Calculations on Ti2V3Ru2Cd3 (No. 123) with r2SCAN yield a ΔEf of -0.25 eV per atom. Calculations on Cr8Se13 (No. 2) with r2SCAN yield a D_calc of 5.56 g/cm^3, a formation energy ΔEcp relative to the most competing phases of 12 meV per atom, a cohesion energy of 3.68 eV per atom and a DOS at EF of 0.32 per eV per atom. Calculations on CsTa13GaBi4 (P2/m) with r2SCAN yield an atomic volume of 24.1 Å³/atom. Calculations on the (110) surface of Rb2CoSe2 (Ibam) with r2SCAN+rVV10 yield a surface energy per unit area of 0.30 J m-2. Calculations on IrGa (No. 198) with r2SCAN yield a ΔEf of -0.42 eV per atom. In experiments on IrGa (Pm-3m), the formation enthalpy is -86.6 kJ/mol (298 K, direct synthesis calorimetry). Calculations on BaCrF6 (No. 166) with HSE06 yield a computed minimum direct energy gap of 3.10 eV, a D_calc of 4.44 g/cm^3 and a formation energy ΔEcp relative to the most competing phases of -66 meV per atom. With r2SCAN, we obtain for TiSn3O8 (No. 25) a D_calc of 6.27 g/cm^3, a formation energy ΔEcp relative to the most competing phases of 21 meV per atom and a cohesion energy of 5.31 eV per atom. With r2SCAN, we obtain for KSr15MgAl7Nb8O48 (No. 160) a ΔEf of -3.19 eV per atom. Calculations on a (01-15)-oriented surface of Ta2MnCo3 (No. 166) with r2SCAN yield a surface energy per unit area of 2.67 J m-2. Calculations on LiBi4S7 (No. 12) with r2SCAN+rVV10 yield a ΔEf of -0.52 eV per atom. With HSE06, we obtain for CaGa2O4 (No. 33) a computed minimum direct energy gap of 4.87 eV. With r2SCAN+D4, we obtain for PtAuTiTe6 (No. 149) an atomic volume of 26.6 Å³/atom. With r2SCAN, we obtain for Cs5Nb12O32 (P2/m) a net magnetic moment μ of 0.00 μB per atom. Calculations on Ta2Fe3GaAs (R3m) with DD-r2SCANH with spin-orbit coupling yield a DD-r²SCANH Eg(min. direct) − Eg(fundamental) of 0.14 eV. Calculations on Pt3B (No. 17) with r2SCAN yield a net magnetic moment μ of 0.00 μB per atom. Calculations on La2InH2 (No. 139) with r2SCAN+rVV10 yield a net magnetic moment μ of 0.00 μB per atom. With PBEsol, we obtain for a (150)-oriented surface of Ti2BeN (No. 63) an electron work function of 3.78 eV. Calculations on the (001) surface of MnPtAu (Imm2) with r2SCAN yield a surface energy per unit area of 1.43 J m-2. Calculations on Mo7Si16AsO48 (P1) with HSE06 yield an atomic volume of 12.0 Å³/atom. With r2SCAN+rVV10, we obtain for a (100)-oriented surface of TlInF4 (No. 11) a valence band maximum below the vacuum level of 6.45 eV. Calculations on a (112)-oriented surface of Pt2CuAl (No. 139) with RPBE yield a RPBE adsorption energy of O of 0.45 eV, a DFT-RPBE CO adsorption energy of -1.18 eV and a RPBE adsorption energy difference ΔE_O − ΔE_CO of 1.63 eV. With r2SCAN, we obtain for a (110)-oriented surface of CoNi2Ga4 (No. 139) (slab: large) an Ead of H using r²SCAN of -0.38 eV, an Ead of S using r²SCAN of -1.54 eV and a r²SCAN adsorption energy difference ΔE_H* − ΔE_S* of 1.16 eV. Calculations on Zr8N7 (No. 225) with r2SCAN yield a ΔEf of -1.83 eV per atom. With r2SCAN+rVV10, we obtain for a (110)-oriented surface of Zn3BeTe4 (No. 121) a surface energy per unit area of 0.47 J m-2.